According to DFT-PBE, HfZrN2 in C2/m (+3.6% shear strain between [100] and [010]) has an electronic density of states near the Fermi level (within about 0.2 eV) of 0.252 states/eV per atom, a ΔE vs. the undeformed cell of 6.323 meV per atom and a σ_shear of 4.740 GPa. According to DFT-PBE, bcc In has an average volume per atom of 27.9 Å3/atom. When In (I4/mmm) is measured, the volume is 26.14 Å³/atom (diffraction).